Computed values

formula  symmetry  case  theory  remark  result  experimental value
CdP₃SbSn₂Zn  P1, #1  P = 8 GPa  LMBJ  -  theoretical bandgap 1.19 eV  -
Cs3RbTe2  P-4m2  -1.5% biaxial strain in the (001) plane  HSE06  -  lowest zone-centre optic mode frequency (negative when imaginary) 37.58 cm⁻¹  -
TiGaSi  Cmcm  +2.4% biaxial strain in the (001) plane  r2SCAN  -  lattice parameter a 3.733 Å; lattice constant b 13.92 Å; unit cell dimension c 3.561 Å; density 5.229 g/cm³; average nearest-neighbor distance ⟨dNN⟩ 2.551 Å; minimum distance from Ga to its nearest neighbors 2.580 Å  -
Be₂P₂Sr  I4/mmm, #139  -  MACE-MPA-0 (machine-learned potential)  -  elastic modulus C44 12.76 GPa; Poisson's ratio νH in the Hill approximation 0.323; polycrystalline longitudinal sound velocity 5.554 km s⁻¹; vt (polycrystal) 2.841 km s⁻¹; Debye temperature from elastic wave velocities 368.4 K  -
K₃NaSe₄Zn₂  Cm, #8  -  PBEsol  -  hole effective mass (harmonic mean over directions) 0.824 m₀; modulus of rigidity (Hill average) 9.24 GPa; Young's modulus (Voigt–Reuss–Hill average) 24.65 GPa; Poisson's ratio νH in the Hill approximation 0.333; polycrystalline longitudinal sound velocity 3.228 km s⁻¹  -
Cu₂GeSTe₂  Cm, #8  -  HSE12s+SOC  -  N(E) within ~0.4 eV of EF 0.161 states/eV per atom  -
B₃In₂N₂Sb₃  Imm2, #44  -  HSE06  -  formation energy from the elements 0.54 eV per atom  -
AgCNO  P2₁/m, #11  uniaxial strain ∥ [100]: -3%  r2SCAN+D3(BJ)  without LO-TO splitting  ω_max(Γ) 2250 cm⁻¹  unstrained AgCNO (P21/m): highest zone-centre phonon = 2152 cm⁻¹ (powder, FT-IR absorption)